RuIrSi<sub>2</sub> (P2<sub>1</sub>) | DFT-PBEsol | mean bond length between the Ir site and its 13 nearest neighbours 2.693 Å
BiVO4 (P4/nbm), -2% biaxial strain in the (001) plane | MACE-MPA-0 (machine-learned potential) | mean atomic volume 13 Å³ per atom [observed: unstrained BiVO4 (Pbcn): volume 13.51 Å³/atom (diffraction)]
bridgmanite (magnesium metasilicate) (Pnma) | DFT-PBE | mean atomic volume 8 Å³ per atom [observed: volume 8.13 Å³/atom (diffraction)]
scandium aluminate (Cm), +2% (100) biaxial strain | rigid-ion Morse (force field) | mean atomic volume 11 Å³ per atom [observed: unstrained ScAlO3 (Pnma): volume 9.30 Å³/atom (293 K, diffraction)]
PtPdTe<sub>2</sub>Se<sub>2</sub> (Pm), uniaxial strain ∥ [010]: +1.2% | DFT-PBEsol | unit cell dimension a 4.883 Å | unit-cell parameter b 3.956 Å | c-axis length 6.745 Å | crystallographic density D<sub>x</sub> 9.110 g/cc | mean nearest-neighbor separation 2.590 Å | shortest Pd nearest-neighbour distance 2.574 Å
Fe<sub>3</sub>Ni<sub>2</sub> (C2/m), -2.25% [001] uniaxial strain, lateral dimensions fixed | DFT-PBE | DOS within ~0.2 eV of E<sub>F</sub> 1.085 states/eV per atom | spin polarization near the Fermi level -52.26 % | maximum spin magnetic moment on a single atom 2.575 Bohr magnetons | E(ε) − E(0) 6.891 meV/atom | uniaxial normal stress (compression negative) -8.473 GPa [observed: unstrained Fe0.6Ni0.4 (alloy, Fm-3m): ordered moment 2.44 μB (polycrystal, for Fe, 298 K, disordered, neutron scattering)]
InGaS<sub>2</sub> (P-6m2) | RPBE | hole conductivity effective mass (directional harmonic mean) 0.395 m_e
Cu<sub>3</sub>In<sub>2</sub>AlO<sub>6</sub> (C2/m), +2% [100] uniaxial strain, lateral dimensions fixed | DFT-PBEsol (remark: doubtful) | hole conductivity effective mass (directional harmonic mean) 3.159 m_e
In<sub>2</sub>GeSiO<sub>7</sub> (Cm), uniaxial strain ∥ [100]: +1.5% | PBE0@PBE | calculated smallest direct gap 4.978 eV
HfWO<sub>5</sub> (C2/m), ordering with Cm symmetry, 86% of pairs unlike | PET-OMat-S (machine-learned potential) | bulk elastic modulus 190 GPa
PbSnSSe (Pmm2), +1.5% shear strain between [010] and [100] | DFT-PBEsol | mean nearest-neighbor separation 2.861 Å | shortest S nearest-neighbour distance 2.754 Å | longest S–X distance (X = first-shell neighbor) 3.252 Å
Sb2Se3, sheet | PBE0@PBE | calculated smallest direct gap 1.929 eV
Ca2Nb2O7 (Fd-3m), +1% biaxial strain in the (110) plane | WC | calculated smallest direct gap 1.581 eV
SiSbAsO7 (P63), +2.4% biaxial strain in the (11-20) plane | PBE+D3(BJ) | calculated band gap 1.9 eV
Ga<sub>5</sub>InN<sub>6</sub> (P3m1) | r²SCAN+rVV10 | mean atomic volume 12 Å³ per atom
L12 lanthanum tristannide | TPSS | softest optical mode frequency at q = 0 (negative if unstable) 61.24 cm⁻¹
ReSeTe, 2D form | DFT-PBE | mean nearest-neighbor separation 2.581 Å | height difference Δz between the highest and lowest atoms 3.666 Å | unit cell dimension a 3.276 Å | unit-cell parameter b 6.174 Å | mean bond length between the Re site and its 6 nearest neighbours 2.641 Å
Ba2TiSnO6 (Fm-3m) | DFT-PBE | static ε<sub>r</sub> 37
LaLuV<sub>2</sub>O<sub>8</sub> (I-4m2) | PET-MAD-S 1.6 (machine-learned potential) | isotropic shear modulus μ (Hill approximation) 39.16 GPa | polycrystalline Young's modulus (Hill) 105.7 GPa | C11 210.4 GPa | C12 42.39 GPa | C13 72.19 GPa | C33 273.8 GPa
nickel (Fm-3m) | DFT-PBE | C12 160.1 GPa | C44 131.1 GPa | maximum spin magnetic moment on a single atom 0.721 Bohr magnetons | isotropic Poisson ratio (VRH) 0.294 | longitudinal wave velocity of the polycrystalline aggregate 6.051 km s⁻¹ | transverse wave speed c<sub>T</sub> in a polycrystalline solid 3.271 km s⁻¹ [observed: C12 150 GPa (10 MHz pulse-echo), C44 124 GPa (cubic, single crystal, 298 K, adiabatic), ordered moment 0.6 μB (fcc, for Ni, 0 K, neutron diffraction), Poisson's ratio 0.3 (fcc), longitudinal speed of sound 5.63 km/s (polycrystal, 293 K), transverse speed of sound 2.988 km/s (polycrystal, ultrasonic)]
trinickel boride (Pnma), uniaxial strain ∥ [010]: +2.4% | DFT-r2SCAN | longest B–X distance (X = first-shell neighbor) 2.331 Å | avg. transverse strain ε<sub>T</sub> -0.804 %
RbCuCrN<sub>2</sub> (P-4m2) | DFT-PBE | DOS within ~0.2 eV of E<sub>F</sub> 0.330 states/eV per atom | spin polarization near the Fermi level 76.35 % | maximum spin magnetic moment on a single atom 2.056 Bohr magnetons
cubic SrSnO3 (Pm-3m) | PET-OMAD-S (machine-learned potential) | bulk elastic modulus 153 GPa
dihafnium sulfide (P6<sub>3</sub>/mmc), P = 8 GPa | DFT-PBEsol | calculated band gap 0.0 eV